Benchmark for monoclinic TlGaSe2

Density: calculated: r2SCAN 6.27 g/cm³; r²SCAN+rVV10 6.47 g/cm³ | experiment: 6.4 g/cm³; 6.34 g/cm³ (single crystal, 293 K)
Volume: calculated: optB88-vdW 28.73 Å³/atom; r2SCAN 28.62 Å³/atom; r²SCANh 28.6 Å³/atom; PBE0 29.29 Å³/atom; r²SCAN+rVV10 27.71 Å³/atom; LAK 30.41 Å³/atom; LDA 26.24 Å³/atom; MS2 28.11 Å³/atom; OFR2 27.59 Å³/atom; r²SCAN-L 29.08 Å³/atom; vdW-DF2 32.12 Å³/atom; HSE06 29.4 Å³/atom; PBEsol 27.51 Å³/atom; BEEF-vdW 30.8 Å³/atom | experiment: 28.00 Å³/atom (diffraction)
Band gap: calculated: TASK, on the r²SCAN+rVV10 structure 2.44 eV; r²SCAN+D4 1.82 eV; evGW0, on the r²SCAN+rVV10 structure 2.39 eV; r²SCAN-L 1.70 eV; DD-r²SCANH with spin-orbit coupling, on the r²SCAN+rVV10 structure 1.91 eV; LDA 0.90 eV; LAK 2.10 eV; CAM-B3LYP, on the r²SCAN+rVV10 structure 4.26 eV; r2SCAN 1.72 eV; HISS, on the r²SCAN+rVV10 structure 1.98 eV; PBEsol 1.12 eV; PBE0 2.76 eV; HSE06 1.99 eV; revTPSS 1.36 eV | experiment: 1.93 eV (indirect); 1.95 eV (monoclinic, indirect)
Electronic dielectric constant: calculated: r2SCAN 7.46; r²SCAN+rVV10 shifted to the HSE06 gap 7.56 | experiment: 7.84 (in the basal plane, 300 K, Wemple-DiDomenico fit to the visible and near-infrared index)